DFT results

Formula & Space group & System & Functional & Remark & Result & measured \\
\hline
trigonal Fe5Pb & No. 164 & - & PBEsol & - & mean density of states in a window of roughly ±0.2 eV centred on E_F 0.672 states/eV per atom; spin polarization near E_F -20.57 %; Hill shear modulus 57.90 GPa; modulus of elasticity (Hill average) 154.3 GPa; elastic tensor component C11 286.5 GPa; elastic tensor component C12 118.0 GPa & - \\
orthorhombic RuMoCN & No. 38 & - & HSE06 & - & heat of formation 0.2 eV per atom & - \\
antiferrodistortive STO & - & ε = +2% along [100], all other strain components zero & PBEsol0 & - & computed smallest direct gap 3.942 eV & unstrained SrTiO3 (perovskite, I4/mcm): band gap = 3.26 eV (single crystal, 3 K, optical absorption) \\
D019 Mn3Ge & - & biaxially strained by +2.4% in the (0001) plane, cell otherwise fixed & r2SCAN+rVV10 & - & magnetization M 2.7 μB per atom & unstrained Mn3Ge (D0_22, I4/mmm): saturation moment per atom = 0.23 μB (298 K, composition Mn3.4Ge) \\
monoclinic BaMgPtO3 & No. 12 & - & MACE-MPA-0 (machine-learned potential) & - & lowest zone-center optical phonon frequency (negative if imaginary) -32.18 1/cm & - \\
W4Mo3 & R3m & - & r²SCAN & - & mean density of states in a window of roughly ±0.2 eV centred on E_F 0.465 states/eV per atom & - \\
hexagonal MgScAu2Si2 & No. 187 & - & LDA & - & mean density of states in a window of roughly ±0.2 eV centred on E_F 0.325 states/eV per atom & - \\
GaAl4N2As3 & R3m & - & rev-vdW-DF2 & doubtful: it includes the strain energy of another functional's geometry & heat of formation -0.4 eV per atom & - \\
monoclinic copper germanium sulfide & No. 9 & -0.8% axial strain in the [001] direction & r²SCAN & - & lowest zone-center optical phonon frequency (negative if imaginary) 66.69 1/cm & - \\
Nb2VMo & F-43m & - & PET-OMAD-S (machine-learned potential) & - & compression modulus 175 GPa & - \\
ScInAl2N4 & P2/m & - & TM & - & heat of formation -1.0 eV per atom & - \\
Sn2Sb2Te2Se3 & Cm & - & MACE-MPA-0 (machine-learned potential) & - & cell volume per atom 32 Å^3/atom & - \\
orthorhombic Ti3Mn3Ir2RhSn3 & No. 44 & - & r²SCAN & - & mass density 10.77 g/cm³; mean NN distance 2.661 angstrom; cell parameter a 4.375 angstrom; unit-cell parameter b 13.13 angstrom; c 6.188 angstrom; average distance from Rh to its 8 nearest neighbors 2.675 angstrom & - \\
orthorhombic Ba4SeS2Te & No. 47 & - & PBEsol & - & polycrystalline longitudinal sound velocity 3.811 km s⁻¹; v_t (polycrystal) 2.163 km s⁻¹; elastic Debye temperature θ_D 218.4 K & - \\
cubic W7Ge & No. 200 & - & r²SCAN & - & mass density 17.85 g/cm³; mean NN distance 2.581 angstrom; cell parameter a 5.019 angstrom; average distance from the W site to the atoms in its nearest-neighbour shell 2.903 angstrom & - \\
tetragonal In2SeI4 & No. 139 & - & rev-vdW-DF2 & - & cell volume per atom 41 Å^3/atom & - \\